First-principles data

According to GAM, CaAu$_2$In in I4/mmm has a cell volume per atom of 23.0 Å³ per atom.

According to HSE06, Mo$_5$Ir in Cmmm has a cell volume per atom of 15.3 Å³ per atom.

According to r2SCAN, Ba$_4$SiGeS$_4$Se$_4$ in Pm (-1.5% axial strain in the [010] direction) has a cell volume per atom of 29.2 Å³ per atom.

According to PBEsol, Zn6SeSTe4 in I222 has a cell volume per atom of 22.9 Å³ per atom.

According to HSE06, MgHg$_3$SeTe$_3$ in R3m (biaxially strained by +1.6% in the (0001) plane) has a cell volume per atom of 34.1 Å³ per atom.

According to rVV10, ZrMoS4 in R3m has a cell volume per atom of 20.4 Å³ per atom.

At the SOGGA level, Hf3TaC in Pm-3m shows a cell volume per atom of 17.6 Å³ per atom.

According to MACE-MPA-0 (machine-learned potential), Mg$_3$Cd$_3$Se$_5$Te in P3m1 (-0.8% axial strain in the [0001] direction) has a cell volume per atom of 29.6 Å³ per atom.

At the PET-OMat-S+D3(BJ) (machine-learned potential) level, SBr in Aea2 (external pressure of 4 GPa) shows a cell volume per atom of 23.1 Å³ per atom. In the lab, SBr (Aea2) at ambient pressure shows a volume of 30.02 Å³/atom (diffraction).

According to r2SCAN, high-cristobalite AlPO$_4$ has a cell volume per atom of 17.5 Å³ per atom. Experiment gives AlPO4 (P3121) a volume of 12.89 Å³/atom (diffraction).

According to r2SCAN, SrCa$_3$S$_4$ in P4/mmm (-0.75% axial strain in the [110] direction) has a cell volume per atom of 24.2 Å³ per atom.

At the BEEF-vdW level, NbWSe$_3$Te in P3m1 shows a cell volume per atom of 24.0 Å³ per atom.

According to r2SCAN, LaTlS$_2$ in R$\bar{3}$m has a cell volume per atom of 29.3 Å³ per atom.

According to vdW-DF3-opt2, Mg2YBiO6 in R3 has a cell volume per atom of 12.3 Å³ per atom.

According to r2SCAN, Zn$_5$S$_4$Te in I$\bar{4}$m2 has a cell volume per atom of 21.2 Å³ per atom.

According to PBEsol, Rb$_2$BiSbO$_4$ in C2 (+1.5% axial strain in the [100] direction) has a cell volume per atom of 20.9 Å³ per atom.

According to PET-MAD-S 1.6 (machine-learned potential), Ba$_4$SrO$_5$ in I4/m has a cell volume per atom of 20.4 Å³ per atom.

At the r2SCAN level, CrNiF$_6$ in R$\bar{3}$ shows a cell volume per atom of 11.4 Å³ per atom.

At the HSE06 level, RbIrS$_2$ in R3m shows a cell volume per atom of 21.1 Å³ per atom.

According to PET-OMAD-S (machine-learned potential), Hg$_4$SeTe$_3$ in I$\bar{4}$2m has a cell volume per atom of 33.1 Å³ per atom.

According to BLYP+U, K$_2$MgGeO$_4$ in I$\bar{4}$ has a cell volume per atom of 16.7 Å³ per atom.

According to r2SCAN-L, rock-salt ZrN in Fm-3m has a cell volume per atom of 12.1 Å³ per atom. When ZrN (Fm-3m) is measured, the volume is 11.99 Å³/atom (diffraction).

According to HSE06, NbNi$_4$ in I4/m has a cell volume per atom of 11.7 Å³ per atom.

At the PBEsol level, Ca$_3$Mg$_2$Cu$_2$As$_4$ in P$\bar{3}$m1 shows a cell volume per atom of 20.8 Å³ per atom.

At the WC level, Rb$_3$InH$_6$ in Fm$\bar{3}$m shows a cell volume per atom of 18.8 Å³ per atom.

At the HSEsol level, CaHfNb$_2$B$_8$ in Immm shows a cell volume per atom of 9.6 Å³ per atom.

According to PBEsol, Mo$_6$GaSb in Pm$\bar{3}$ has a cell volume per atom of 15.5 Å³ per atom.

At the r2SCAN+D3(BJ) level, ScPS2Se2 in C2 shows a cell volume per atom of 24.3 Å³ per atom.

At the HSE06 level, wurtzite InSb shows a cell volume per atom of 35.1 Å³ per atom. Experimentally, InSb (F-43m) has a volume of 34.12 Å³/atom (diffraction).

According to PET-MAD-S 1.6 (machine-learned potential), MgCd$_2$ZnTe$_4$ in Pmm2 has a cell volume per atom of 33.0 Å³ per atom.

At the rigid-ion Morse (force field) level, SrAl$_2$O$_4$ in Pnma shows a cell volume per atom of 10.3 Å³ per atom. In the lab, SrAl2O4 (P21) shows a volume of 13.71 Å³/atom (diffraction).

At the r2SCAN+rVV10 level, NiAs-type TiS shows a cell volume per atom of 14.7 Å³ per atom. As measured, it has a volume of 15.18 Å³/atom (diffraction).